Q: What does GLLB-SC give for monoclinic HZO (HfZrO4) in Pc (-2.4% axial strain in the [001] direction)?
A: The calculated minimum direct energy gap is 7.268 eV.

Task: estimate the HSE06@PBE result for tetragonal Br2CsF2Rb3 in I4/mmm.
Answer: calculated minimum direct energy gap 5.805 eV

Q: What does DFT-r2SCAN give for a sheet of WMoS2Se2 (+3.2% uniaxial strain along a shortest lattice vector, other dimensions held)?
A: The calculated minimum direct energy gap is 1.456 eV.

Q: What does PBEsol+D3(BJ) give for cotunnite-type calcium fluoride (-3% axial strain in the [010] direction)?
A: The calculated minimum direct energy gap is 7.660 eV.
When unstrained CaF2 (Fm-3m) is measured, the smallest direct gap is 12.1 eV (far-UV reflectance).

Task: estimate the HSE06@PBE result for rhombohedral AgLiO6Ta2 in R3 ((0001) in-plane biaxial strain of -1%).
Answer: calculated minimum direct energy gap 4.138 eV

Q: What does HSE06@PBE give for cubic Be4S3Se in P-43m?
A: The calculated minimum direct energy gap is 3.595 eV.

Task: estimate the HSEsol result for cubic KLaO6Ti2 in Fm-3m.
Answer: calculated minimum direct energy gap 3.123 eV

Q: What does HSE06@PBE give for LiNbO3-type lithium tantalate (ε_biax = +2.4% in the (11-20) plane, all other strains zero)?
A: The calculated minimum direct energy gap is 5.452 eV.
As measured, unstrained LiTaO3 (R3c) has a smallest direct gap of 4.9 eV (298 K).

Task: estimate the TPSS result for orthorhombic La3NbO7 in Cmcm (+2.4% axial strain in the [100] direction).
Answer: calculated minimum direct energy gap 3.225 eV

Q: What does HSE06+D3(BJ)-ATM give for tetragonal Ga2NP in P-4m2 (under 2 GPa pressure)?
A: The calculated minimum direct energy gap is 0.333 eV.

Q: What does HSE06@PBE give for a two-dimensional crystal of S3SeSn2 (+1% in-plane biaxial strain)?
A: The calculated minimum direct energy gap is 1.957 eV.

Q: What does DFT (LDA) give for Ga2Al2PAs3 in P-4m2 (-0.5% biaxial strain in the (001) plane)?
A: The calculated minimum direct energy gap is 1.089 eV.

Task: estimate the DFT-PBEsol result for monoclinic GaH2O4Y in Pm (ε_biax = -3% in the (001) plane, all other strains zero).
Answer: calculated minimum direct energy gap 3.527 eV

Task: estimate the GW (G0W0@PBE) result for HfSi3O8 in C2/m.
Answer: calculated minimum direct energy gap 5.636 eV

Task: estimate the PBE+D3 result for orthorhombic magnesium silicon arsenide (MgSiAs2) in Pna2_1.
Answer: calculated minimum direct energy gap 1.492 eV
When MgSiAs2 (I-42d) is measured, the optical gap is 1.83 eV (at an unstated temperature).

Q: What does HSE06@PBE give for a two-dimensional crystal of tin monosulfide (SnS) (-1.5% in-plane biaxial strain)?
A: The calculated minimum direct energy gap is 1.827 eV.

Task: estimate the GW (G0W0@PBE) result for macedonite (PTO).
Answer: calculated minimum direct energy gap 3.916 eV

Q: What does DFT-r2SCAN give for trigonal MgO3Zn2 in P3m1 (under 16 GPa pressure)?
A: The calculated minimum direct energy gap is 1.983 eV.
In experiments on MgO3Zn2 (alloy, P63mc), the band gap is 3.99 eV (film, optical transmission).

Task: estimate the DFT-PBE result for trigonal Mg6SeTe5 in P3m1 ([1-100], [0001] shear strain component = +1.8%).
Answer: calculated minimum direct energy gap 2.004 eV

Task: estimate the GW (G0W0@PBE) result for hexagonal BrCl3Zn2 in P-6m2.
Answer: calculated minimum direct energy gap 2.845 eV

Q: What does PBE+D3(BJ) give for SnSSe in P3m1 (+1.2% uniaxial strain along [1-100])?
A: The calculated minimum direct energy gap is 0.931 eV.

Task: estimate the TASK result for rhombohedral Ga2InP3 in R3.
Answer: calculated minimum direct energy gap 1.823 eV

Q: What does HSE06@PBE give for monoclinic O8Si3Sn in P2/m?
A: The calculated minimum direct energy gap is 4.647 eV.

Q: What does DFT-PBE give for rhombohedral AlLa2O6Sc in R-3 ((0001) in-plane biaxial strain of +0.8%)?
A: The calculated minimum direct energy gap is 4.343 eV.